First-principles data

With rigid-ion Morse (force field), we obtain for ZnAl2O4 spinel (Fd-3m) (remark: without LO-TO splitting) a highest zone-center phonon of 959 cm-1. In experiments on it, the highest zone-centre phonon is 758 cm⁻¹ (single crystal, Raman).
With GGA-PBEsol, we obtain for monoclinic AgPd10Zn (C2/m, No. 12) (remark: without LO-TO splitting) a highest zone-center phonon of 231 cm-1.